HSE predicts that K₂InCl₅ (C2) has a calculated minimum direct band gap of 5.129 eV.
Experimentally, ScCuO2 (R-3m) has an optical gap of 3.88 eV (3-layer polytype, powder, UV-vis absorption spectra). GGA-PBEsol gives delafossite ScCuO₂ (R3̄m) a calculated minimum direct band gap of 2.191 eV.
evGW@r²SCAN gives GaBiSbInO6 (R3) (at 2 GPa) a calculated minimum direct band gap of 4.731 eV.
HSE gives AgGaSTe (I2₁2₁2₁) a calculated minimum direct band gap of 1.573 eV.
DD-PBE0 predicts that AgMg₂GaO₄ (I4̄2m) ([001]–[100] shear strain: +1.12%) has a calculated minimum direct band gap of 3.829 eV.
TPSS predicts that La₆Cu₂SiGeSe₁₄ (P3) has a calculated minimum direct band gap of 1.626 eV.
HSE gives Mg4ZnTe5 (R3m) a calculated minimum direct band gap of 2.514 eV.
HSE predicts that CsRb3Se2 (P-4m2) has a calculated minimum direct band gap of 2.646 eV.
HSE gives Ga₄SnSb₂Te (I4̄2m) (P = 8 GPa) a calculated minimum direct band gap of 1.335 eV.
HSE gives LiZnP (F4̄3m) (-1% equibiaxial strain in (111)) a calculated minimum direct band gap of 2.578 eV.
GGA-PBEsol predicts that Lu₃CuO₆ (P1̄) has a calculated minimum direct band gap of 0.810 eV.
HSE gives ordered Ge₂.₅Si₀.₅N₄ (F4̄3m) (+1.5% equibiaxial strain in (111)) a calculated minimum direct band gap of 3.049 eV.
HSE gives ordered Si₀.₂₅Ge₀.₇₅ (R3m) a calculated minimum direct band gap of 1.136 eV.
GW (G0W0@r²SCAN) predicts that KNaBa2Br6 (R3) has a calculated minimum direct band gap of 7.133 eV.
TASK predicts that LiZrRuAs (F4̄3m) has a calculated minimum direct band gap of 1.982 eV.
HSE predicts that MgSiF₆ (Fm3̄m) has a calculated minimum direct band gap of 9.906 eV.